First-principles data

In experiments on Co (P63/mmc), the ordered moment is 1.71 μB (powder, for Co).
Task: estimate the PBE result for hcp Co (P63/mmc).
Answer: DOS near EF (about ±0.4 eV) 0.897 states/eV per atom, degree of spin polarisation around EF -59.44 % and highest spin moment of any atom 1.620 Bohr magnetons